First-principles data

With HSE06, we obtain for CuHg2AlSe4 (I-42m) a volume of 25.5 Å³ per atom. Calculations on CaZn2GaAl (F222) with PBEsol yield a volume of 18.5 Å³ per atom. Calculations on SrBeAsH (P3m1) with HISS+SOC yield a volume of 16.2 Å³ per atom. Calculations on HfTi4S10 (C2/m) (-1.6% equibiaxial strain in (001)) with rVV10 yield a volume of 19.9 Å³ per atom. With PBEsol, we obtain for LuRuSn (P4/nmm) a volume of 21.2 Å³ per atom. Calculations on barium cuprate (BaCuO2) (Cmmm) with MACE-MPA-0 (machine-learned potential) yield a volume of 15.6 Å³ per atom. With AM05, we obtain for half-Heusler NaMgP a volume of 21.2 Å³ per atom. With r²SCAN, we obtain for Ag2FeInO4 (C2/m) a volume of 13.6 Å³ per atom. With PBEsol, we obtain for BaZnGa (Imm2) a volume of 24.6 Å³ per atom. With BEEF-vdW, we obtain for HfTaRh6 (P4/mmm) a volume of 15.2 Å³ per atom. With HSE06, we obtain for Ga4SbP3 (P-43m) a volume of 22.4 Å³ per atom. Calculations on Sc2InGaN4 (Cmmm) with PBEsol yield a volume of 11.2 Å³ per atom. With HSE06, we obtain for yttrium dicarbide (YC2) (C2/m) a volume of 13.1 Å³ per atom. In the lab, YC2 (I4/mmm) shows a volume of 13.95 Å³/atom (diffraction). Calculations on rock-salt zirconium nitride (uniaxial strain ε = +3% along [111]) with PET-OMAD-S (machine-learned potential) yield a volume of 11.9 Å³ per atom. Experiment gives unstrained ZrN (Fm-3m) a volume of 11.99 Å³/atom (diffraction). With SevenNet-l3i5 (machine-learned potential), we obtain for SrLi2GeS2Se2 (C2) a volume of 23.2 Å³ per atom. Calculations on Zn2SnTe2Se2 (P2) (under 6 GPa) with B1WC yield a volume of 24.7 Å³ per atom. With r²SCAN+SOC, we obtain for Al2In3P4Sb (R3m) a volume of 25.2 Å³ per atom. With MACE-MPA-0 (machine-learned potential), we obtain for Ba2ScZrO6 (Fm-3m) a volume of 15.2 Å³ per atom. Calculations on RhAl3 (Pm-3n) with SCAN yield a volume of 14.3 Å³ per atom. With HSE06, we obtain for AlInSe2 (Cm) a volume of 23.3 Å³ per atom. Calculations on face-centered cubic gold (uniaxial strain ε = +1.5% along [001]) with PBEsol (remark: doubtful: the k-mesh, or the interpolation on it, may be too coarse) yield a volume of 17.0 Å³ per atom. When unstrained Au (Fm-3m) is measured, the volume is 16.96 Å³/atom (diffraction). Calculations on GaAl3N2Sb2 (P-4m2) with SCAN+rVV10 yield a volume of 17.9 Å³ per atom. With vdW-DF3-opt2, we obtain for AlB2-type NbB2 (P6/mmm) a volume of 9.2 Å³ per atom. With AM05, we obtain for vacancy-ordered double perovskite Cs2PbCl6 (Fm-3m) a volume of 34.7 Å³ per atom. When it is measured, the volume is 31.39 Å³/atom (diffraction). Calculations on Cd2TeO (P-4m2) with PET-OMat-S (machine-learned potential) yield a volume of 25.1 Å³ per atom. With rVV10, we obtain for germanium monoxide (GeO) (Imm2) (under 2 GPa) a volume of 17.5 Å³ per atom. Calculations on Hf2Ga (I4/mmm) with r²SCAN yield a volume of 19.7 Å³ per atom. Measurements on Hf2Ga (I4/mcm) find a volume of 19.74 Å³/atom (diffraction). Calculations on Fe2CuAl3 (P4/mmm) (uniaxial strain ε = +1.5% along [110]) with r²SCAN (remark: doubtful: the cells may be in different spin or electronic states, so their differences needn't come from the stated change) yield a volume of 12.4 Å³ per atom. With r²SCAN, we obtain for Ta (Im-3m) (-0.5% biaxial strain in the (111) plane) a volume of 18.0 Å³ per atom. In experiments on unstrained Ta (Im-3m), the volume is 18.06 Å³/atom (diffraction). With PBEsol, we obtain for Zr2GaC (P6_3/mmc) a volume of 16.6 Å³ per atom. With LDA, we obtain for YInSi2O7 (C2) a volume of 12.1 Å³ per atom. With r²SCAN, we obtain for cadmium oxide (CdO) (Fm-3m) (uniaxial strain ε = -0.8% along [001]) a volume of 13.0 Å³ per atom. In the lab, unstrained CdO (Fm-3m) shows a volume of 12.94 Å³/atom (diffraction).